DFT results

Task: estimate the PBEsol result for Cs2AgScCl6 [P4/mmm].
Answer: theoretical density 3.705 g/cm3, average nearest-neighbor distance 2.686 Å, a-axis lattice constant 5.092 Å, unit-cell parameter c 10.91 Å and Sc-site bond length averaged over the 6 nearest neighbours 2.499 Å

Task: estimate the r²SCAN result for InB5P6 [Cm].
Answer: theoretical density 3.570 g/cm3, average nearest-neighbor distance 2.007 Å, a-axis lattice constant 17.73 Å, unit cell dimension b 3.331 Å, unit-cell parameter c 5.908 Å and interaxial angle β in the conventional cell 109.0 °

Q: What does PBE give for Sn2HfGeAs4 [Cm]?
A: The theoretical density is 5.447 g/cm3, the average nearest-neighbor distance is 2.537 Å, the a-axis lattice constant is 11.50 Å, the unit cell dimension b is 7.386 Å, the unit-cell parameter c is 6.702 Å and the interaxial angle β in the conventional cell is 122.4 °.

Q: What does PBEsol give for Sn2GeC [P3m1]?
A: The theoretical density is 6.171 g/cm3, the average nearest-neighbor distance is 2.308 Å, the a-axis lattice constant is 3.893 Å, the unit-cell parameter c is 13.21 Å and the C-site bond length averaged over the 4 nearest neighbours is 2.294 Å.

Q: What does PBE give for gray As?
A: The theoretical density is 5.511 g/cm3, the average nearest-neighbor distance is 2.555 Å, the a-axis lattice constant is 3.817 Å, the unit-cell parameter c is 10.74 Å and the As-site bond length averaged over the 3 nearest neighbours is 2.555 Å.
When it is measured, the density is 5.75 g/cm³ (metallic (trigonal)) and a = 3.76, c = 10.548 Å (trigonal).

Q: What does PBE+D3(BJ) give for GaTaCl8 [P2]?
A: The theoretical density is 3.213 g/cm3, the average nearest-neighbor distance is 2.253 Å, the a-axis lattice constant is 5.704 Å, the unit cell dimension b is 8.041 Å, the unit-cell parameter c is 6.033 Å and the interaxial angle β in the conventional cell is 93.72 °.

Task: estimate the PBE+D3(BJ) result for Te [Pm-3m] (started as R-3m).
Answer: theoretical density 6.824 g/cm3, average nearest-neighbor distance 3.143 Å, a-axis lattice constant 3.143 Å and shortest Te–X distance (X any atom) 3.143 Å
Measurements on Te (rhombic) find a density of 6.24 g/cm³ (293 K).

Task: estimate the PBE result for Ti3Nb [I4/mmm].
Answer: theoretical density 5.603 g/cm3, average nearest-neighbor distance 2.816 Å, a-axis lattice constant 3.982 Å, unit-cell parameter c 8.843 Å and shortest Nb–X distance (X any atom) 2.816 Å

Task: estimate the rev-vdW-DF2 result for GaB4As5 [R3m].
Answer: theoretical density 5.213 g/cm3, average nearest-neighbor distance 2.111 Å, a-axis lattice constant 3.508 Å, unit-cell parameter c 43.73 Å and mean first-shell distance at the Ga site 2.315 Å

Task: estimate the PBEsol result for Co3Al4 [C2/m].
Answer: theoretical density 4.902 g/cm3, average nearest-neighbor distance 2.376 Å, a-axis lattice constant 11.08 Å, unit cell dimension b 3.868 Å, unit-cell parameter c 4.780 Å and interaxial angle β in the conventional cell 109.6 °

Task: estimate the r²SCAN result for hcp Au [P6_3/mmc].
Answer: theoretical density 18.56 g/cm3, a-axis lattice constant 2.901 Å, unit-cell parameter c 4.837 Å and Au-site bond length averaged over the 12 nearest neighbours 2.921 Å
Experimentally, Au (P63/mmc) has a = 2.9, c = 4.88 Å (diffraction). Experimentally, Au (Fm-3m) has a density of 19.32 g/cm³ (cast).

Q: What does r2SCAN+D3(BJ) give for ScB7P8 [Pmm2]?
A: The theoretical density is 2.310 g/cm3, the average nearest-neighbor distance is 1.880 Å, the a-axis lattice constant is 3.234 Å, the unit cell dimension b is 6.880 Å, the unit-cell parameter c is 11.90 Å and the Sc-site bond length averaged over the 3 nearest neighbours is 2.340 Å.

Task: estimate the LDA result for CaGeH4 [P-6m2].
Answer: theoretical density 3.614 g/cm3, average nearest-neighbor distance 2.161 Å, a-axis lattice constant 3.621 Å, unit-cell parameter c 4.725 Å and Ge-site bond length averaged over the 3 nearest neighbours 2.091 Å

Task: estimate the r²SCAN result for anti-bixbyite Be3P2.
Answer: theoretical density 2.231 g/cm3, average nearest-neighbor distance 2.176 Å, a-axis lattice constant 10.20 Å and Be-site bond length averaged over the 4 nearest neighbours 2.200 Å
Experimentally, it has a density of 2.234 g/cm³ (Mn2O3 type) and a = 10.17 Å (cubic, anti-Mn2O3 type).

Q: What does PBE give for KSrAl7Ge [P4mm]?
A: The theoretical density is 2.866 g/cm3, the average nearest-neighbor distance is 2.805 Å, the a-axis lattice constant is 4.473 Å, the unit-cell parameter c is 11.25 Å and the K-site bond length averaged over the 16 nearest neighbours is 3.530 Å.

Q: What does PBEsol give for AlB2Sb2P [P3m1]?
A: The theoretical density is 4.963 g/cm3, the average nearest-neighbor distance is 2.266 Å, the a-axis lattice constant is 3.407 Å, the unit-cell parameter c is 21.50 Å and the mean first-shell distance at the Sb site is 2.503 Å.

Q: What does r²SCAN give for LiHgO [C2/c] (at 2.5 GPa)?
A: The theoretical density is 8.379 g/cm3, the average nearest-neighbor distance is 2.069 Å and the Hg-site bond length averaged over the 2 nearest neighbours is 2.453 Å.

Q: What does PBEsol give for Hg2CuTi-type Mn2CoGe (+0.5% uniaxial deformation along [001]) (remark: doubtful)?
A: The theoretical density is 8.892 g/cm3, the average nearest-neighbor distance is 2.447 Å, the shortest Co–neighbor distance in the first coordination shell is 2.447 Å, the maximum first-shell bond length around cobalt is 2.447 Å and the mean lateral strain ε_lat is -0.206 %.

Task: estimate the PBE result for S [P3_121].
Answer: theoretical density 1.647 g/cm3, average nearest-neighbor distance 2.081 Å, a-axis lattice constant 5.031 Å, unit-cell parameter c 4.422 Å and S-site bond length averaged over the 2 nearest neighbours 2.081 Å
As measured, S (rhombic α, Fddd) has a density of 2.07 g/cm³ (293 K).

Q: What does PBE+D3(BJ) give for Bi2Zn [I4/mmm]?
A: The theoretical density is 10.46 g/cm3, the average nearest-neighbor distance is 3.036 Å, the a-axis lattice constant is 3.539 Å, the unit-cell parameter c is 12.25 Å and the Zn-site bond length averaged over the 8 nearest neighbours is 3.036 Å.

Q: What does r²SCAN give for B20 RhSn (-0.5% uniaxial deformation along [110])?
A: The theoretical density is 10.73 g/cm3, the average nearest-neighbor distance is 2.694 Å, the shortest Rh–neighbor distance in the first coordination shell is 2.691 Å, the maximum first-shell bond length around rhodium is 3.182 Å and the mean lateral strain ε_lat is 0.166 %.

Task: estimate the LDA result for MnZnTe2 [R3m] (remark: not the ground state).
Answer: theoretical density 5.617 g/cm3, average nearest-neighbor distance 2.618 Å, a-axis lattice constant 4.272 Å, unit-cell parameter c 21.07 Å and shortest Zn–X distance (X any atom) 2.613 Å

Task: estimate the r²SCAN result for Ba2ScNbS6 [Fm-3m].
Answer: theoretical density 4.151 g/cm3, average nearest-neighbor distance 2.651 Å, a-axis lattice constant 9.892 Å and S-site bond length averaged over the 2 nearest neighbours 2.473 Å

Task: estimate the PBE result for anticotunnite Na2S.
Answer: theoretical density 1.990 g/cm3, average nearest-neighbor distance 2.793 Å, a-axis lattice constant 7.163 Å, unit cell dimension b 4.328 Å, unit-cell parameter c 8.401 Å and shortest Na–X distance (X any atom) 2.755 Å
Measurements on Na2S (fluorite, Fm-3m) find a density of 1.86 g/cm³ (pycnometric).

Q: What does PBE+D3(BJ) give for SnO [Pmn21]?
A: The theoretical density is 6.035 g/cm3, the average nearest-neighbor distance is 2.153 Å, the a-axis lattice constant is 3.351 Å, the unit cell dimension b is 5.722 Å, the unit-cell parameter c is 3.867 Å and the shortest Sn–X distance (X any atom) is 2.153 Å.
When SnO (tetragonal, PbO (red) type, P4/nmm) is measured, the density is 6.25 g/cm³.

Task: estimate the PBEsol result for ordered Al0.6Ga0.4Sb0.6As0.4 [R3m].
Answer: theoretical density 4.602 g/cm3, average nearest-neighbor distance 2.549 Å, a-axis lattice constant 4.220 Å, unit-cell parameter c 51.63 Å and Sb-site bond length averaged over the 4 nearest neighbours 2.627 Å

Task: estimate the PBEsol result for Pb3SSe2 [Immm].
Answer: theoretical density 8.166 g/cm3, average nearest-neighbor distance 2.991 Å, a-axis lattice constant 4.265 Å, unit cell dimension b 6.043 Å, unit-cell parameter c 12.80 Å and Pb-site bond length averaged over the 6 nearest neighbours 3.019 Å

Task: estimate the PBE result for ordered AgI0.5Br0.5 [P4/mmm].
Answer: theoretical density 6.472 g/cm3 and average nearest-neighbor distance 2.972 Å

Task: estimate the PBEsol result for SnZrO3 [R3m].
Answer: theoretical density 5.927 g/cm3, average nearest-neighbor distance 2.061 Å, a-axis lattice constant 5.882 Å, unit-cell parameter c 7.237 Å and O-site bond length averaged over the 3 nearest neighbours 2.150 Å

Q: What does PBE give for Ni2Au2CdGe [P-6m2]?
A: The theoretical density is 12.34 g/cm3, the average nearest-neighbor distance is 2.622 Å, the a-axis lattice constant is 4.406 Å, the unit-cell parameter c is 5.576 Å and the Au-site bond length averaged over the 14 nearest neighbours is 2.885 Å.

Task: estimate the PBEsol result for C15 ZrNi2.
Answer: theoretical density 8.537 g/cm3, average nearest-neighbor distance 2.570 Å, a-axis lattice constant 6.873 Å and Zr-site bond length averaged over the 16 nearest neighbours 2.881 Å
Experiment gives it a = 6.925 Å (diffraction).

Task: estimate the PBE result for Na2SeO [P31m].
Answer: theoretical density 2.902 g/cm3, average nearest-neighbor distance 2.113 Å, a-axis lattice constant 7.509 Å, unit-cell parameter c 4.955 Å and mean first-shell distance at the Se site 1.881 Å